Simulation summary

HSE06 run on Cs2Zn3F8 (No. 12) finished: calculated band gap = 6.49 eV
r2SCAN run on CsTlHg2S4 (I222), (001) surface finished: surface energy = 0.15 J/m2
r2SCAN run on K4TeO5 (No. 79), (132) surface plane (remark: may be polar) finished: surface energy = 0.50 J/m2
r2SCAN run on Rb2Pt(CN)4 (Imma) finished: cell volume per atom = 21.1 Å^3/atom; vs experimental value: volume 21.08 Å³/atom (diffraction)
r2SCAN, from the optical spectrum run on YHf2N3 (No. 164) finished: Drude plasma frequency = 6.83 eV
Boltzmann equation in r2SCAN, with Sb's mass set to 24.3 run on wurtzite-derived Mg2SbN3, temperature: 300, mass of: Sb, mass: 24.3 finished: wave-like tunneling fraction of the lattice thermal conductivity at room temperature from the Boltzmann transport equation in r2SCAN with the mass of one element altered = 0.53 %, 4-phonon to total scattering rate ratio τ_4ph⁻¹/τ_tot⁻¹ for heat-carrying modes with one element's mass rescaled (phonon BTE, r2SCAN, 300 K) = 3.1 %, Λ_50 at room temperature (phonon BTE, r2SCAN, mass of one element changed) = 157.9 nm, BTE-calculated LTC along the a axis at room temperature using r2SCAN with one element assigned a different mass = 56.32 W m⁻¹ K⁻¹, b-direction κ_ph at room temperature from the Peierls–Boltzmann equation at the r²SCAN level, with one element assigned a different atomic mass = 62.86 W m⁻¹ K⁻¹, c-axis lattice thermal conductivity at room temperature from the Boltzmann transport equation in r2SCAN with the atomic mass of one element altered = 71.01 W m⁻¹ K⁻¹
r2SCAN run on SnSe2 (No. 227), level: amset, length: 16, thickness: 5, oxide: 1, gates: 2, supply: 0.7, off: -8 finished: min(1/τ_POP,e, 1/τ_POP,h) = 78.5 per ps
r2SCAN run on ZnSc3N2 (No. 194) finished: cell volume per atom = 14.3 Å^3/atom